First-principles data

formula  space group  case  functional  remark  result  observed
Hf2ZrMoC4  C2/m  (010) surface, 6.5 Å film  DFT (PBE)  -  density of states within about 0.2 eV of the Fermi level 0.403 states/eV per atom  -
As2 Si1 Zn1  R3m, no. 160  Ga_Zn defect, 14.3% Ga doping  DFT (LDA)  -  density of states within about 0.4 eV of the Fermi level 0.172 states/eV per atom  -
N2 Ti1 W2 Zr1(010) surface  Amm2, no. 38  slab thickness = 10.6 Å  DFT (PBE)  doubtful: the cells may differ in a second way, such as a distortion that only some of them made, so their differences needn't come from the stated change  mean distance to the nearest neighbour 2.088 Å; distance between the film's outermost nuclei 9.512 Å; shortest distance between two atoms 1.987 Å  -
Hf2 S6 Sn1  -  two-dimensional crystal  HSE06@PBE  -  calculated band gap 2.01 eV  -
CsCl-type CsI  -  v_Cs⁰ defect, 32-atom supercell  PW91  -  calculated widest gap near the Fermi level 3.758 eV; calculated gap between filled and empty levels 0.000 eV  undoped CsI (Pm-3m): band gap = 6.2 eV
rock-salt GeC  Fm-3m  (001) surface, 6.5 Å film  r²SCAN+D3(BJ)  -  work function 4.74 eV  -
Co1 Cu1 Si2(100) surface  Pmn2₁, no. 31  slab thickness = 3.4 Å  DFT (LDA)  -  density of states within about 0.2 eV of the Fermi level 0.539 states/eV per atom  -
B1 Co1 Ni1(110) surface  Fmmm, no. 69  slab thickness = 5.4 Å  DFT (PBE)  -  mean distance to the nearest neighbour 2.032 Å; distance between the film's outermost nuclei 4.691 Å; shortest distance between two atoms 1.986 Å  -